Simulation summary

K2Cu(CO3)2 (Fdd2) by HSE => calculated direct band gap 4.11 eV
AuTlS2 (P4/mbm, #127) by HSE => calculated direct band gap 1.28 eV
AlCdSbTe (R3m, #160) by HSE => calculated direct band gap 1.70 eV, calculated Eg^SOC 1.45 eV
GaCuSr2O3S (P4/nmm, #129) by HSE => calculated direct band gap 2.06 eV [observed: band gap = 2.43 eV (powder, diffuse reflectance)]
anti-Ruddlesden–Popper Ba4As2O (I4/mmm, #139) by HSE => calculated direct band gap 1.26 eV
SnLuSbO6 (P312, #149) by r²SCAN => calculated direct band gap 1.55 eV
Ca2SrBaSi2O8 (P-3, #147) by HSE => calculated direct band gap 5.86 eV
AlKTe2 (I4/mcm, #140) by HSE => calculated direct band gap 2.54 eV
LiZnSb (F-43m) by r2SCANh => calculated direct band gap 1.72 eV, mass density 5.05 g/cc, E_compound − E_competing phases -49 meV/atom [observed: LiZnSb (GaGeLi type, P63mc): density = 5.222 g/cm³]
SnHgK2S4 (I-42m, #121) by HSE => calculated direct band gap 2.93 eV, calculated Eg^SOC 2.91 eV
RuMgLaSrO6 (Pc, #7) by HSE => calculated direct band gap 2.74 eV
Zn2PBr (I-42d, #122) by HSE => calculated direct band gap 2.89 eV
SnHgRb2S4 (I-42m, #121) by HSE => calculated direct band gap 2.94 eV, calculated Eg^SOC 2.91 eV
SrCaO4 (C2, #5) by HSE => calculated direct band gap 5.60 eV
GaInAg2Te4 (I-4, #82) by HSE => calculated direct band gap 1.08 eV [observed: AgGa0.5In0.5Te2 (alloy, I-42d): band gap = 1.12 eV (film, 295 K, optical absorption edge)]
Al2SiS (I-42d) by HSE => calculated direct band gap 2.15 eV